Simulation summary

Q: What does SCAN give for a free-standing 2D crystal of SnSeO₄?
A: The ionization energy is 8.18 eV.

Q: What does HSEsol give for a free-standing 2D crystal of HfSnS₄ [P2/m] (1 layer)?
A: The ionization energy is 7.24 eV.

Task: estimate the HSE06@PBE result for the (110) surface of BN [F-43m] (12.8 Å film).
Answer: ionization energy 7.60 eV

Task: estimate the DFT (LDA) result for a free-standing 2D crystal of t-barium tetrafluorostannate (2 layers).
Answer: ionization energy 5.68 eV

Q: What does r²SCAN+D4 give for a (112̄0) slab of wurtzite magnesium telluride [P6₃mc] (13.8 Å film)?
A: The ionization energy is 6.16 eV.

Task: estimate the DFT-HSE06 result for a free-standing 2D crystal of BiSbSeTe₂ [R3m] (2 layers) (remark: doubtful).
Answer: ionization energy 5.28 eV

Q: What does PBE+D3(BJ) give for a free-standing 2D crystal of 4H-tin(IV) sulfide [P6₃mc] (4 layers) (remark: doubtful)?
A: The ionization energy is 6.61 eV.
In the lab, SnS2 (P-3m1) shows an ionisation energy of 6.44 eV (single crystal, 300 K, slight surface contamination, possible band bending, XPS).

Task: estimate the PBE+D4 result for a free-standing 2D crystal of ordered In₀.₅Ga₀.₅Se₀.₅S₀.₅ (remark: doubtful).
Answer: ionization energy 6.23 eV

Task: estimate the PBE0@PBE result for the (11-20) surface of CuPt-ordered In2PAs [R3m] (8.5 Å film).
Answer: ionization energy 5.74 eV

Q: What does PBE+D3(BJ) give for the (100) surface of Al5NP4 [Imm2] (5.6 Å film)?
A: The ionization energy is 5.34 eV.

Q: What does DFT-r2SCAN give for a (112̄0) slab of ordered In₀.₂Ga₀.₈As₀.₈Sb₀.₂ [R3m] (8.3 Å film)?
A: The ionization energy is 5.05 eV.

Task: estimate the DFT-PBE result for the (001) surface of GeSi3 [C2/m] (13.4 Å film, hydrogen-capped).
Answer: ionization energy 4.74 eV

Task: estimate the PW91 result for a (112̄0) slab of PbSnSTe [R3m] (6.5 Å film).
Answer: ionization energy 4.39 eV

Q: What does DFT-PBE give for a sheet of ZrSn2Se6 [C2/m] (2 layers)?
A: The ionization energy is 5.73 eV.

Q: What does DFT-r2SCAN give for a free-standing 2D crystal of 1T-platinum diselenide [P3̄m1] (2 layers)?
A: The ionization energy is 5.04 eV.

Q: What does DFT-r2SCAN give for a (100) slab of tetragonal zirconium oxide (5.4 Å film)?
A: The ionization energy is 5.00 eV.

Q: What does DFT-PBE give for a (112̄0) slab of Hf₂N₂S [P6₃/mmc] (7.2 Å film)?
A: The ionization energy is 6.24 eV.

Q: What does DFT (LDA) give for the (11-20) surface of GaAlNAs [P3m1] (3.5 Å film)?
A: The ionization energy is 5.47 eV.

Task: estimate the WC result for a (110) slab of B1 strontium telluride (9.5 Å film).
Answer: ionization energy 3.97 eV

Q: What does PBE+D3(BJ) give for a sheet of ZnSnBr6 [R3] (1 layer)?
A: The ionization energy is 7.08 eV.

Q: What does DFT-PBEsol give for a (101̄0) slab of wurtzite cadmium telluride [P6₃mc] (15.9 Å film)?
A: The ionization energy is 5.27 eV.
In the lab, CdTe (phase not stated) shows an ionisation energy of 5.78 eV (p-type, quoted as hole affinity).

Task: estimate the HSE06@PBE result for a (100) slab of magnesia [P4₂/mnm] (13.9 Å film).
Answer: ionization energy 6.83 eV
In the lab, MgO (rock-salt, Fm-3m) shows an ionisation energy of 6.7 eV ((100) face).

Q: What does PBE+rVV10L give for a neutral Te vacancy (site 1 of 4) in a sheet of BiSb3Se2Te4 (20-atom cell) (remark: doubtful)?
A: The ionization energy is 4.68 eV.

Task: estimate the PW91 result for a (110) slab of ordered PbS₀.₅Se₀.₅ [P4/mmm] (9.0 Å film).
Answer: ionization energy 4.33 eV

Q: What does PBE+D3 give for a sheet of AgAlCl4 [C2/m] (1 layer)?
A: The ionization energy is 6.38 eV.

Task: estimate the DFT-PBEsol result for a free-standing 2D crystal of CdMnBr₄.
Answer: ionization energy 5.99 eV

Task: estimate the DFT (LDA) result for a (100) slab of sodium aurate [C2/m] (8.9 Å film).
Answer: ionization energy 5.84 eV

Task: estimate the DFT-PBEsol result for a (010) slab of CdHg₂Te₃ [Imm2] (13.8 Å film).
Answer: ionization energy 5.03 eV

Task: estimate the DFT-PBEsol result for a (100) slab of α-PbO2-type stannic oxide (9.5 Å film).
Answer: ionization energy 7.97 eV
Experimentally, SnO2 (rutile, P42/mnm) has an ionisation energy of 8.5 eV.

Q: What does PBE+D3 give for a (110) slab of chalcopyrite cadmium tin arsenide (6.5 Å film)?
A: The ionization energy is 4.88 eV.

Q: What does HSEsol give for a free-standing 2D crystal of ordered Hf₀.₅Ti₀.₅S₂ [P2/m] (1 layer)?
A: The ionization energy is 6.54 eV.

Q: What does DFT-PBE give for a (112̄0) slab of ordered Sn₀.₂₅Si₀.₇₅ [R3m] (4.1 Å film, hydrogen-capped)?
A: The ionization energy is 5.09 eV.